Computed values

F$_3$P$_3$Pb$_2$Ti$_2$ [#47], biaxial ε$_∥$ = -4.5%, (001) plane by DFT-PBEsol -> computed VBM–CBM gap 0.00 eV
zirconium diselenide (ZrSe$_2$) [#225] by PBE+D3(BJ) -> formation energy -1.04 eV atom⁻¹
FeSi$_3$Tm$_3$ [#12] by DFT-PBE -> V/N 18.9 Å^3/atom
GaInSb$_2$ [#156], -3% axial strain in the [11$\bar{2}$0] direction by DFT-PBEsol -> lowest zone-centre optic mode frequency (negative when imaginary) 26.58 cm^-1
trigonal iron phosphate by DFT-PBEsol (remark: not the ground state) -> V/N 14.2 Å^3/atom [measured: volume 13.62 Å³/atom (173 K, diffraction)]
Co$_3$NiSi$_8$ [#65] by DFT-r2SCAN -> V/N 12.6 Å^3/atom
CdHgTe$_2$ [#115], +2% strain along [100], no Poisson relaxation by revPBE (remark: doubtful: the gap is so narrow that the bands may be crossed or inverted) -> computed direct gap E$_g$,dir 0.018 eV
alpha-gold monoselenide, initial space group C2/m, form 2 by PBE+D4 -> average DOS within approximately ±0.2 eV of the Fermi level 0.181 states/eV per atom, energy relative to the C2/m (form 1) phase 14.45 meV per atom
N$_2$NbTa [#174] by DFT-PBEsol -> formation energy -1.38 eV atom⁻¹
sodium lanthanum titanate (NaLaTi$_2$O$_6$) [#121], [110], [001] shear strain component = +1.5% by DFT-PBEsol (remark: doubtful: the cells may differ in a second way, such as a distortion that only some of them made, so their differences needn't come from the stated change) -> m$_e$* 0.76 m_0
Al$_{10}$MoW [#149], [11$\bar{2}$0], [1$\bar{1}$00] shear strain component = +1.12% by DFT-PBEsol -> average DOS within approximately ±0.4 eV of the Fermi level 0.183 states/eV per atom, E$_{strain}$ 0.589 meV per atom, shear component of the stress tensor 1.101 GPa
AlAs$_4$Ga$_4$P [#160], biaxial ε$_∥$ = +1%, (0001) plane by DFT-PBEsol -> unit-cell parameter a 4.014 Å, c lattice constant 48.45 Å, density 4.691 g cm⁻³, ⟨d$_{NN}$⟩ 2.432 Å, minimum distance from P to its nearest neighbors 2.360 Å, largest P–ligand distance in the first coordination shell 2.426 Å
AsMoPW [#25], +3% axial strain in the [010] direction by DFT-PBE -> V/N 15.6 Å^3/atom
Hf3Ru3BiAsP [P-6], at 2.5 GPa by RPBE -> average DOS within approximately ±0.2 eV of the Fermi level 0.443 states/eV per atom
Ag$_2$AuIn$_3$Sn$_2$ [#6] by DFT-PBE -> average DOS within approximately ±0.2 eV of the Fermi level 0.352 states/eV per atom
MoS$_4$Ti [#65] by SCAN -> computed VBM–CBM gap 0.00 eV
Mo$_2$Se$_5$Te$_3$W$_2$ [#156], -1% axial strain in the [11$\bar{2}$0] direction by rev-vdW-DF2 -> E$_{strain}$ 1.146 meV per atom, tension-positive uniaxial stress -1.609 GPa
Hg$_2$SSe [#166] by DFT-PBE -> V/N 23.1 Å^3/atom
MgMn$_3$S$_4$ [#115] by DFT-HSE06 -> net magnetization 0.00 Bohr magnetons per atom
LiMn$_2$Te$_4$ [#227], (001)-layered antiferromagnetic order by DFT (LDA) -> net magnetization 0.00 Bohr magnetons per atom
NNbO [#109] by SevenNet-l3i5+D3(BJ) (machine-learned potential) -> total energy with respect to the P21/c structure 127.2 meV per atom
GeN$_8$Sn$_5$ [#216], +3% axial strain in the [001] direction by SCAN -> computed direct gap E$_g$,dir 0.494 eV
O$_9$Pb$_3$Ti$_2$Zr [#6], -1.5% axial strain in the [010] direction by DFT-HSE06 -> computed VBM–CBM gap 3.33 eV
InAuAl2P4 [Pmm2], -1.6% uniaxial strain along [010] by DFT-PBEsol -> V/N 21.5 Å^3/atom
Ba$_2$NbSe$_6$Ti [#164] by PET-OMAD-S (machine-learned potential) -> formation energy -1.43 eV atom⁻¹
FeLiNbO$_4$ [#74], [100], [010] shear strain component = +4.5% by PET-OMat-S (machine-learned potential) -> E$_{strain}$ 1.278 meV per atom, shear component of the stress tensor 1.010 GPa
Hf2CN [R-3m] by DFT-PBE -> V/N 12.2 Å^3/atom
BaCClNS [#11] by DFT-PBE -> minimum distance from Ba to its nearest neighbors 2.872 Å, largest Ba–ligand distance in the first coordination shell 3.671 Å
AgZn [P4/mmm], +4.5% shear strain between [110] and [001] by PET-MAD-S 1.6 (machine-learned potential) -> E$_{strain}$ 5.970 meV per atom, shear component of the stress tensor 2.747 GPa
AlB$_2$In$_3$N$_6$ [#8] by DFT-PBEsol -> m$_e$* 0.21 m_0
In5AlP4As2 [P3m1], -2% biaxial strain in the (0001) plane by DFT-PBEsol -> V/N 24.6 Å^3/atom
strontium magnesium fluoride (SrMgF$_4$) [#166] by DFT-PBEsol -> V/N 12.9 Å^3/atom [measured: SrMgF4 (P21): volume 13.31 Å³/atom (298 K, diffraction)]